Calculated properties

Within r2SCAN+SOC, A15 Mo₃Ga [Pm-3n] (remark: doubtful: the k-mesh, or the interpolation on it, may be too coarse) is found to have a mean density of states in a window of roughly ±0.4 eV centred on EF of 0.439 states/eV per atom. Within GGA-PBEsol, Sr₂CeZrN₄ [P2/c] (2 + 2 superlattice) (remark: doubtful) is found to have an effective mass of electrons of 0.43 m₀. Ta₃Ti₃WIr₅ [Cmm2] (1 + 1 superlattice) was studied in SevenNet-0 (machine-learned potential) (remark: doubtful: it relaxed to a cell whose proportions differ from the given one's by over 8%), where its Voigt–Reuss–Hill shear modulus equals 38.92 GPa, its Young's modulus (Voigt–Reuss–Hill average) equals 110.2 GPa, its ω_max(Γ) of the simulation cell equals 195.4 1/cm, its VRH Poisson's ratio equals 0.415, its polycrystalline longitudinal sound velocity equals 4.113 km s⁻¹ and its vt (polycrystal) equals 1.564 km s⁻¹. Within r2SCANh, galena (PbS) is found to have a volume of 26.6 Å3/atom. Measurements on it find a volume of 25.91 Å³/atom (150 K, diffraction).